CsLiBeO2 (Pbcm) by r²SCAN+rVV10 → calculated band gap 2.89 eV
Rb2AgInBr6 (Pmc21) by r²SCAN+rVV10 → calculated band gap 1.21 eV
I-gold(I) bromide by HSE06 → calculated band gap 2.62 eV
tetragonal Sc2Sr3O5Cl2 (I4/mmm) by DD-r²SCANH with spin-orbit coupling → calculated band gap 7.21 eV
tetragonal RhSiI (P4/nmm) by optB86b-vdW → calculated band gap 0.00 eV
orthorhombic lanthanum gallate (Pnma) by HSE06 → calculated band gap 5.42 eV; vs expt.: band gap = 4.4 eV (orthorhombic perovskite)
orthorhombic NiK2As2 (Cmcm) by HSE06 with spin-orbit coupling → calculated band gap 1.40 eV
tetragonal CsBr2F (P4/mmm) by GW (G0W0@r²SCAN) → calculated band gap 4.61 eV
C15 Pt2Ce by PBE → calculated band gap 0.00 eV
Na5Li(O2)3 (P-62m) by HSE06 → calculated band gap 3.51 eV
monoclinic YSbO2S (P2/c) by PBE → calculated band gap 1.02 eV
cubic Zn3AuTi4 (Im-3m) by PBE → calculated band gap 0.00 eV
orthorhombic CdSrNa2Sb2 (Pmc21) by HSE06 → calculated band gap 0.77 eV
YAgSe2 (R-3m) by HSEsol → calculated band gap 2.35 eV
PbO (R3m) by HSE06+D3 → calculated band gap 0.88 eV; vs expt.: PbO (phase not stated): band gap = 2.8 eV
tetragonal Yb2CsI5 (I4/mcm) by HSE06 → calculated band gap 3.20 eV
cubic LaNaSe2 (Fd-3m) by PBE → calculated band gap 2.09 eV
SeO2 (Pbcm) by HSE06 → calculated band gap 4.49 eV
La3MgAlS7 (P63) by HSE06 → calculated band gap 3.36 eV
tetragonal FeZn2HgS4 (P-4m2) by HSE06 → calculated band gap 2.11 eV
hexagonal rubidium hexafluorophosphate (P63mc) by an optimally tuned hybrid with spin-orbit coupling → calculated band gap 14.66 eV
triclinic Pb3C12ClF5 (P1) by HSE06 → calculated band gap 0.15 eV
BaCuScS3 (Cmcm) by HSEsol → calculated band gap 1.66 eV; vs expt.: optical gap = 2.06 eV (at an unstated temperature, by diffuse reflectance, on a powder)
Ni9O10 (Cmmm) by r²SCAN+U → calculated band gap 0.00 eV